Calculated properties

## ordered Hg0.5Zn0.5Te (P3m1)
WC results
V/N: 31.0 Å³ per atom

## BaSrCuO3 (C2/m), C2/m order with 44% unlike pairs
rSCAN results
remark: doubtful: it includes the strain energy of another functional's geometry
E_rel (reference: C2/m ordering, 56% unlike pairs): -1.530 meV/atom

## ordered SnS0.5Se1.5 (P3m1)
DFT (LDA) results
V/N: 23.9 Å³ per atom

## Zn2Pb (P63/mmc)
DFT-PBEsol results
formation energy: 0.10 eV atom⁻¹

## Sn3HfO8 (C222)
MACE-MPA-0 (machine-learned potential) results
formation energy: -2.23 eV atom⁻¹

## Zr2HfSr3O9 (P4/mmm)
CHGNet 0.3.0 (machine-learned potential) results
softest optical mode frequency at q = 0 (negative if unstable): 20.40 cm⁻¹

## Ta3Hf2C5 (R-3m), at 3 GPa
DFT-PBE results
density of states within about 0.2 eV of the Fermi energy: 0.258 states/eV per atom

## Mo2WZrN4 (P2/m), at 1.5 GPa
rSCAN results
density of states within about 0.2 eV of the Fermi energy: 0.446 states/eV per atom

## AlNb3C2 (P63/mmc), +1% biaxial strain in the (0001) plane
DFT-r2SCAN results
V/N: 13.6 Å³ per atom

## hexagonal ZrP
PET-OMat-S (machine-learned potential) results
V/N: 18.7 Å³ per atom
lab value: ZrP (Fm-3m): volume = 18.30 Å³/atom (diffraction)

## MnFePtPd (Cmmm), -2% biaxial strain in the (001) plane
DFT-PBEsol results
maximum first-shell bond length around manganese: 2.765 Å
perpendicular strain ε_⊥ along the (001) normal: 1.467 %

## GaYN2 (Cm), on the lattice of InGaN2
DFT-PBEsol results
electron effective mass m*: 0.27 mₑ

## TaCoNaO4 (P4322)
DFT-r2SCAN results
largest atomic spin magnetic moment: 2.670 μB

## Cd3Mg3S5Se (P3m1), +2.25% shear strain between [1-100] and [11-20]
HSE06@PBE results
calculated smallest direct gap: 2.490 eV

## LiSrLaSn3O9 (P3m1)
DFT-PBEsol results
electron effective mass m*: 0.18 mₑ

## Ag4Te3 (R-3m)
RPBE results
density of states within about 0.2 eV of the Fermi energy: 0.554 states/eV per atom